At the DFT (r2SCAN) level, AlB2-type TaB2 shows a density of states within about 0.2 eV of the Fermi energy of 0.323 states/eV per atom and an average Fermi velocity of 9.092 10⁵ m/s. At the r2SCAN-L level, YS2 (P21/c) shows an electron effective mass m* of 0.41 m_e. At the vdW-DF2 level, Sc2FeGa4Ge2 (I4/mmm) shows a density of states within about 0.2 eV of the Fermi energy of 0.405 states/eV per atom. According to DFT-PBEsol, Rb2CaF2I2 (I4/mmm) (remark: without LO-TO splitting) has a highest optical phonon frequency at Γ of 238 cm^-1. At the DFT (r2SCAN) level, FeAgCu2 (I-4m2) shows a magnetic moment of 0.8 μ_B/atom. At the MS-B86bl level, MoSnO2 (P3m1) shows a density of states within about 0.2 eV of the Fermi energy of 0.431 states/eV per atom and an average Fermi velocity of 5.874 10⁵ m/s. According to DFT-PBEsol, Sr2Fe4GeP3 (Amm2) has an E_f of -0.8 eV atom⁻¹. According to hybrid DFT (HSE06), AgCu2AlTe4 (I-42m) has an E_f of -0.2 eV atom⁻¹. At the HSE06+D3(BJ) level, ordered HfS0.8Se1.2 (C2/m) shows a calculated minimum direct band gap of 1.472 eV. At the DFT-PBEsol level, ZnGaAlS4 (I-4) (-2.4% biaxial strain in the (001) plane) shows a ΔE vs. the undeformed cell of 5.576 meV per atom and a mean in-plane stress σ_∥ (positive = tensile) of -1.796 GPa. According to MS0, Sc2ZrIn (P4/mmm) has a density of states within about 0.2 eV of the Fermi energy of 0.838 states/eV per atom and an average Fermi velocity of 3.290 10⁵ m/s. At the DFT (r2SCAN) level, TiWCo5CuAl4 (Pmmm) (remark: doubtful: it includes the strain energy of another functional's geometry) shows an E_f of -0.3 eV atom⁻¹. According to DFT (r2SCAN), TaNb7 (I4/mmm) (remark: without LO-TO splitting) has a highest optical phonon frequency at Γ of 214 cm^-1. According to HSE12, La2Si2O7 (C2/m) (remark: doubtful) has an orientationally averaged effective hole mass (harmonic average) of 1.172 m_e. At the DFT-PBEsol level, BaSrCaFeO6 (P42/mmc) shows a calculated bandgap of 0.0 eV. At the RPA@r2SCAN level, Cr6SnP (Pm-3) shows an E_f of 0.0 eV atom⁻¹. At the DFT-PBEsol level, Ag2YGaGeO6 (C2) (on the lattice of Ag2InGaGeO6) shows a median ħω of optical transitions of 7.139 eV. According to DFT-PBEsol, Rb4HfSe4 (I-42m) (+1.5% biaxial strain in the (001) plane) has a calculated bandgap of 2.1 eV. According to DFT (r2SCAN), Sc3Pd2Zn3Ga (P-6) has an E_f of -0.7 eV atom⁻¹. At the DFT-PBEsol level, Tl2SnCl6 (Fm-3m) (-0.75% biaxial strain in the (001) plane) shows a ΔE vs. the undeformed cell of 0.356 meV per atom and a mean in-plane stress σ_∥ (positive = tensile) of -0.213 GPa. According to OFR2, AgAuGa2Te8 (P-1) has a density of states within about 0.4 eV of the Fermi energy of 0.445 states/eV per atom. At the DFT (r2SCAN) level, RbCaSbCl6 (P312) shows a calculated bandgap of 3.9 eV. According to MS1, TiRuRhIn (F-43m) has an E_f of -0.7 eV atom⁻¹. At the DFT-PBEsol level, Si (Ia-3) (+3.6% uniaxial strain along [001], other dimensions held) shows a ΔE vs. the undeformed cell of 12.68 meV per atom and a longitudinal stress in uniaxial tension (+) or compression (−) of 6.136 GPa. According to DFT-PBEsol, Ta2VFe3 (P63/mmc) has an average volume per atom of 13 Å^3/atom. According to DFT-PBEsol, double perovskite Cs2NaYBr6 has an electron effective mass m* of 1.19 m_e. According to HSEsol, Sn2SiPTe2 (P-4m2) (on the lattice of Ti2SiPTe2) has a density of states within about 0.2 eV of the Fermi energy of 0.385 states/eV per atom. At the SCAN+rVV10 level, Al5N2PAs2 (R3m) (R3m order with 30% unlike pairs) (remark: doubtful: it includes the strain energy of another functional's geometry) shows an E_rel (reference: R3m ordering, 20% unlike pairs) of -0.268 meV per atom. According to hybrid DFT (HSE06), Sc3HfZn4 (P4/mmm) has a stiffness matrix element C33 of 124.2 GPa, a stiffness matrix element C44 of 81.70 GPa, an isotropic Poisson ratio (VRH) of 0.244, a longitudinal sound speed in the polycrystalline material of 4.963 km s⁻¹, a transverse sound velocity v_t of the polycrystalline aggregate of 2.886 km s⁻¹ and an elastic Debye temperature θ_D of 359.7 K. According to DFT-PBEsol, Sr2AuAsO6 (C2/m) (+1.5% biaxial strain in the (010) plane, other dimensions held) (remark: doubtful: two programs disagree under PBEsol) has a ΔE vs. the undeformed cell of 4.625 meV per atom. At the r2SCAN+rVV10 level, Ti6CuGa2 (P-62m) shows an average volume per atom of 16 Å^3/atom. At the DFT (r2SCAN) level, B2 YZn (Pm-3m) shows an average volume per atom of 23 Å^3/atom. In experiments on YZn (Pm-3m), the volume is 22.56 Å³/atom (diffraction).